Calculated properties

- europous iodide (Pnma): HSE06 hybrid DFT average volume per atom 43.4 Å^3/atom [experiment: volume = 41.82 Å³/atom (293 K, diffraction)]
- GeAs$_2$Te$_4$ (R-3m), +1% (0001) biaxial strain: r²SCAN+rVV10 average volume per atom 28.0 Å^3/atom
- Ruddlesden-Popper Ba2ZrO4 (I4/mmm), +4.5% shear strain between [001] and [100]: DFT-LDA theoretical minimum direct energy gap 3.057 eV
- PbBeNa$_2$P$_2$ (P3m1), under biaxial strain of -3% in the (0001) plane, other dimensions fixed: r2SCAN meta-GGA strain energy per atom 18.86 meV/atom, half-trace of the in-plane stress tensor (compression negative) -4.935 GPa
- Ta$_2$YLaO$_8$ (C2), -1% (001) biaxial strain: r2SCAN meta-GGA strain energy per atom 2.011 meV/atom, half-trace of the in-plane stress tensor (compression negative) -2.264 GPa
- Pd5AuSn4 (Immm): TM theoretical electronic band gap 0.00 eV
- ordered Hg$_{0.75}$Zn$_{0.25}$S$_{0.25}$Te$_{0.75}$ (R3m): r2SCAN meta-GGA average volume per atom 31.4 Å^3/atom
- SrAl2O4 (P21), -1.5% biaxial strain in the (100) plane: r2SCAN meta-GGA m$_e$* 0.43 m0
- GaRe$_2$Ta (P4/mmm): PET-OMat-S (machine-learned potential) C$_{44}$ 140.1 GPa, Poisson's ratio (Voigt–Reuss–Hill average) 0.348, longitudinal wave velocity of the polycrystalline aggregate 4.626 km/s, v$_t$ (polycrystal) 2.235 km/s, Θ$_D$ (elastic) 299.3 K
- Pd$_2$Pt$_2$Ba$_2$Sb$_3$ (I-4m2): PET-MAD-S 1.6 (machine-learned potential) C$_{44}$ 25.69 GPa, Poisson's ratio (Voigt–Reuss–Hill average) 0.347, longitudinal wave velocity of the polycrystalline aggregate 3.610 km/s, v$_t$ (polycrystal) 1.748 km/s, Θ$_D$ (elastic) 198.5 K
- Ba2AgIn4Al3 (P-4m2): r²SCAN+rVV10 average volume per atom 26.3 Å^3/atom
- C$_2$H$_8$Cl$_2$N$_4$S$_2$Zn (P-1): HSE06+D3 average volume per atom 13.5 Å^3/atom
- LaMg$_2$Ca (Fm-3m): v2-sregTM theoretical electronic band gap 0.00 eV
- Sc$_3$Lu$_3$P$_2$As$_3$Sb (Cm): DFT (PBEsol) ⟨d$_{NN}$⟩ (Lu site, 6-fold coordination) 2.783 Å
- MoTi$_2$Ge$_2$Si$_4$ (C222), -0.75% (100) biaxial strain: r2SCAN meta-GGA density of states within about 0.2 eV of the Fermi energy 0.274 states/eV per atom, strain energy per atom 2.235 meV/atom, half-trace of the in-plane stress tensor (compression negative) -3.261 GPa
- GaNbHfC (P-6m2), in the TiNbGaC lattice: PET-OMat-S (machine-learned potential) compression modulus 211 GPa
- Co$_4$Hf$_3$Ge$_4$ (Immm): SevenNet-l3i5 (machine-learned potential) VRH shear modulus G 56.11 GPa, E$_{VRH}$ 150.8 GPa, Poisson's ratio (Voigt–Reuss–Hill average) 0.344, longitudinal wave velocity of the polycrystalline aggregate 4.675 km/s, v$_t$ (polycrystal) 2.282 km/s, Θ$_D$ (elastic) 310.3 K
- BiAg$_3$Rb$_2$KSb (R3m): HLE17 (remark: doubtful) m$_e$* 0.23 m0
- Ti2Se3Te (P-6m2), -2.4% uniaxial strain along [0001]: rev-vdW-DF2 (remark: doubtful) strain energy per atom 2.001 meV/atom
- Co$_6$WTa (Pmm2), under biaxial strain of +2% in the (001) plane, other dimensions fixed: r2SCAN meta-GGA density of states within about 0.2 eV of the Fermi energy 0.877 states/eV per atom, spin polarization ratio near the Fermi energy -36.83 %, highest spin moment of any atom 1.249 μ_B
- CsLi3S2 (P-4m2): DD-r²SCANH theoretical electronic band gap 3.63 eV
- GaAlNAs (Pmm2), Pmm2 ordering, 22% unlike pairs: HSEsol density of states within about 0.4 eV of the Fermi energy 0.084 states/eV per atom
- Hf$_2$Ba$_3$O$_7$ (I4/mmm): r2SCAN meta-GGA average volume per atom 15.7 Å^3/atom
- GaCo$_2$Nb$_2$As (I-42d): DFT (PBEsol) (remark: doubtful) m$_e$* 0.28 m0